Computed values

- ThIrPd2 in P4/mmm: DFT (PBEsol) magnetic moment per atom 0.00 Bohr magnetons per atom
- MgBeSe2 in I-42d: DFT (r2SCAN) ρ_calc 3.72 g/cm3, energy relative to competing phases 44 meV atom⁻¹, cohesive energy 3.80 eV atom⁻¹
- Sc2B2N in R-3m: DFT (PBEsol) heat of formation -1.33 eV atom⁻¹
- CaTi2O4 in Cmcm: Boltzmann equation in the hybrid HSE06 relative coherence contribution to the lattice thermal conductivity at 300 K (HSE06) 4.00 %, average frequency-normalised phonon broadening at 300 K at the HSE06 level 1.4 %
- Ba5AgBi3 in P63/mcm: hybrid DFT (HSE06) theoretical direct gap E_g^dir 0.24 eV
- Sc4GaGe3O4 in P3m1: DFT (r2SCAN) heat of formation -2.19 eV atom⁻¹
- CuHg2GaTe4 in Pmn21, (230) surface: r2SCAN+rVV10 surface energy σ 0.31 J/m²
- monoclinic La2Ti2O7: SCAN volume per atom 12.7 Å^3/atom; vs measured: volume 12.65 Å³/atom (diffraction)
- YScH2O2 in P-4m2: an optimally tuned hybrid (PBE-based) tuned short-range Fock exchange fraction α 38.2 %, ⟨r²⟩ − ⟨r⟩² of the Wannier function used for tuning 1.48 Å²
- Nb5Zn2Si in I4/mcm: DFT (r2SCAN) volume per atom 16.4 Å^3/atom
- Te2Se in C2: r2SCAN+rVV10 heat of formation -0.02 eV atom⁻¹
- NiCr2O7 in P-1, temperature: 300: r2SCAN+U 4-phonon to total scattering rate ratio τ_4ph⁻¹/τ_tot⁻¹ for heat-carrying modes (phonon BTE, r2SCAN+U, 300 K) 38.3 %, MFP above which phonons contribute half of κ_L at 300 K from the Boltzmann transport equation with r²SCAN+U 10.5 nm
- LiHf3N4 in I-43m: DFT (r2SCAN) heat of formation -1.79 eV atom⁻¹
- Ba3LaZr2Ti2N8 in C2/m: r2SCAN+rVV10 volume per atom 16.4 Å^3/atom
- AgCdZnAlTe4 in I-4, carriers: electrons: a model fitted to full electron-phonon transport (PBEsol, on bands fitted to HSE06's) peak directionally averaged thermoelectric power factor for electrons, predicted by a model fit to full matrix elements 8.7 μW/(cm K²)
- As2S3 in P63cm: r2SCAN+rVV10 magnetic moment per atom 0.00 Bohr magnetons per atom
- Sc20Zr7N26 in Fm-3m: DFT (r2SCAN) magnetic moment per atom 0.00 Bohr magnetons per atom
- Ga2MoO6 in P42/mnm, (110) surface: DFT (r2SCAN) surface energy σ 0.57 J/m²
- Ca3BiTe2 in P-3m1: r2SCAN+rVV10 plasma energy along the b direction 3.11 eV, ω_p,c 0.14 eV, maximum directional plasma frequency ω_p,max 3.11 eV
- karrooite (MgTi2O5) in Cmcm, (023) surface: DFT (r2SCAN) surface energy σ 0.87 J/m²
- TlMoF4 in P21/c, temperature: 300: DFT (r2SCAN) (remark: without scattering by spins) lattice thermal conductivity along the most conductive direction at 300 K (BTE, r2SCAN) 0.52 W/m·K, κ_L (avg., isotopically pure, 300 K, r2SCAN-BTE) 0.46 W/m·K, aa component of the lattice thermal conductivity tensor at 300 K (BTE with r2SCAN force constants) 0.35 W/m·K, BTE-calculated b-direction phonon thermal conductivity κ_ph at 300 K in r2SCAN 0.51 W/m·K, phonon thermal conductivity along the c axis at 300 K from r2SCAN Boltzmann transport calculations 0.52 W/m·K
- PbHfSiO5 in P-1, temperature: 300: Boltzmann equation in r2SCAN BTE-calculated mean phonon thermal conductivity κ_ph at 300 K using the r²SCAN functional 2.04 W/m·K, lowest principal lattice thermal conductivity at 300 K from the phonon Boltzmann equation with r2SCAN force constants 1.69 W/m·K, κ_ph anisotropy ratio (max/min, 300 K, r2SCAN-BTE) 1.48, r2SCAN average phonon linewidth-to-frequency ratio at 300 K 2.8 %, ratio of coherence conductivity κ_c to total lattice thermal conductivity κ_L at 300 K (BTE with the r2SCAN functional) 16.98 %
- LaGdCuO4 in Pbcm: r2SCAN+U volume per atom 13.2 Å^3/atom
- KNaMo2O4 in C2/m: r2SCAN+U lowest Γ-point optical phonon frequency across both magnetic orders 133 cm-1, spin-induced phonon frequency shift at the Gamma point 86 cm-1
- Mn6AlSi in P4/mmm: DFT (r2SCAN) ρ_calc 6.30 g/cm3, energy relative to competing phases 1 meV atom⁻¹, cohesive energy 3.69 eV atom⁻¹, DOS at E_F 0.55 per eV per atom
- MgTiN2 in I-42d, temperature: 300: Boltzmann equation in r2SCAN+rVV10 BTE-calculated mean phonon thermal conductivity κ_ph at 300 K using the r²SCAN functional 62.87 W/m·K, lowest directional κ_L at 300 K (r2SCAN+vdW) 60.1 W/m·K, κ_ph anisotropy ratio (max/min, 300 K, r2SCAN-BTE) 1.14, r2SCAN Boltzmann-equation mean phonon linewidth relative to frequency at 300 K 0.38 %, ratio of coherence conductivity κ_c to total lattice thermal conductivity κ_L at 300 K (BTE with the r2SCAN functional) 0.93 %
- DySb in Fm-3m: DFT (PBEsol) electrical resistivity at 300 K 18.1 μΩ·cm
- K2NaSbSe2S2 in Fmm2: r2SCAN, of the electrons alone, at long wavelengths optical anisotropy Δn 0.110, index of refraction 2.082
- Cu2InAlSe3S in P1, (100) surface: DFT (r2SCAN) surface energy σ 0.44 J/m²
- VRhGe in F-43m, (111) surface: r2SCAN+rVV10 (remark: may be polar) surface energy σ 2.30 J/m²
- AlNbO3 in Pmn21: DFT (r2SCAN) shear modulus 77 GPa, modulus of elasticity 199 GPa
- WFeGe in F-43m, (331) surface, without spin polarization: DFT (r2SCAN) (remark: may be polar) surface energy σ 2.97 J/m²